We ran r2SCAN on tetragonal Hf₃NbCu₄ in P4/mmm, tetragonal and found that its computed band gap is 0.00 eV.
We ran MACE-MPA-0 (machine-learned potential) on hexagonal MnCoGe in P6₃/mmc, hexagonal (-2.25% uniaxial strain along [11-20]) and found that its energy relative to the unstrained cell is 4.805 meV/atom and its uniaxial stress, positive in tension is -5.378 GPa.
When tetragonal Sc₄ZrCd₅ in P4/mmm, tetragonal is calculated with MACE-MPA-0 (machine-learned potential), the formation energy is -0.25 eV per atom.
We ran r2SCAN on orthorhombic SrCo₃B in Imma, orthorhombic and found that its formation energy is 0.06 eV per atom.
We ran r2SCAN on rhombohedral Al₇PAs₆ in R3m, rhombohedral (+1% biaxial strain in the (0001) plane) and found that its lattice constant a is 4.031 Å, its lattice constant c is 68.15 Å, its density is 3.476 g/cm³, its mean distance to the nearest neighbour is 2.445 Å, its shortest distance from Al to its first shell of neighbours is 2.373 Å and its longest distance from Al to its first shell of neighbours is 2.466 Å.
We ran r2SCAN on cubic CrBiO₃ in Pm-3m, cubic (on the lattice of TiBiO3) and found that its mean distance to the nearest neighbour is 2.132 Å and its mean distance from the Cr site to its 6 nearest neighbours is 1.969 Å.
When beta-Nb2C in P-31m is calculated with PBEsol, the computed band gap is 0.00 eV. In the lab, NbC0.5 (alloy, orthorhombic) shows a band gap of 0 eV (a metal, no gap).
We ran HSE06 on trigonal Hf₄TiSe₈Te₂ in P3m1, trigonal (remark: doubtful: it includes the strain energy of another functional's geometry) and found that its formation energy is -1.36 eV per atom.
When tetragonal VFe₅Cu₂ in I4/mmm, tetragonal is calculated with WC (remark: doubtful), the magnetic moment is 1.35 μB per atom.
We ran PBEsol on tetragonal Pb₂ZrTiN₄ in P4mm, tetragonal and found that its computed smallest direct gap is 0.557 eV.
We ran r2SCAN on monoclinic AuPTe in Cm, monoclinic (+1.2% uniaxial strain along [010]) (remark: doubtful: it relaxed to a cell whose proportions differ from the given one's by over 8%) and found that its volume is 24.5 Å³ per atom.
When GaAlPAs in Pmm2 is calculated with LDA, the volume is 21.3 Å³ per atom.
When tetragonal SrWNiAs₂ in I-4m2, tetragonal is calculated with MACE-MPA-0 (machine-learned potential), the bulk modulus is 74 GPa.
When orthorhombic dicalcium aluminate in Immm, orthorhombic (on the lattice of Sr2Al2O5) is calculated with HSE06, the computed smallest direct gap is 3.700 eV.
We ran PBEsol on tetragonal K₂Mg₂SbBi in P4mm, tetragonal (remark: without LO-TO splitting) and found that its highest zone-center phonon is 258 cm⁻¹.
When triclinic CuAg₃Si₂Se₆ in P1, triclinic (at 4 GPa) is calculated with PBEsol, the computed band gap is 0.35 eV.
When orthorhombic BaCu₂Se₂ in Pnma, orthorhombic (+1.5% biaxial strain in the (001) plane) is calculated with r2SCAN, the onset of strong absorption (10 per μm) is 2.118 eV, the reflectance at 589 nm is 30.33 %, the refractive index at 589 nm is 3.383, the extinction coefficient at 589 nm is 0.462, the refractive index at 193 nm is 2.288 and the extinction coefficient at 193 nm is 1.935.
We ran PBEsol on Si in R-3m and found that its volume is 14.1 Å³ per atom. Experiment gives Si (Fd-3m) a volume of 20.02 Å³/atom (diffraction).
We ran r2SCAN on orthorhombic CdHg₂Te₃ in F222, orthorhombic and found that its formation energy is -0.07 eV per atom.
When monoclinic CdHfNbC in P2/m, monoclinic is calculated with r2SCAN, the mean distance from the Cd site to its 12 nearest neighbours is 3.158 Å.
We ran PBEsol on hexagonal MgAuAs in P6₃/mmc, hexagonal (on the lattice of MgAuP) and found that its density of states within about 0.2 eV of the Fermi level is 0.211 states/eV per atom.
When rhombohedral Sr₃BiO₆ in R-3, rhombohedral (-1% uniaxial strain along [0001]) is calculated with r2SCAN (remark: doubtful: the average over energy may be far from the value at the Fermi level itself, and can even change the other way), the density of states within about 0.2 eV of the Fermi level is 1.224 states/eV per atom.
We ran PBEsol on MoTlOF2 in Imma (Imma order) and found that its computed band gap is 0.00 eV.
When tetragonal CsRbIrCl₄Br₂ in I-4m2, tetragonal (+2.4% biaxial strain in the (001) plane) is calculated with GAM, the spin polarisation near the Fermi level is -90.66 %, the largest spin moment on one atom is 0.599 μB, the energy relative to the unstrained cell is 1.002 meV/atom and the mean in-plane stress, positive in tension is 0.328 GPa.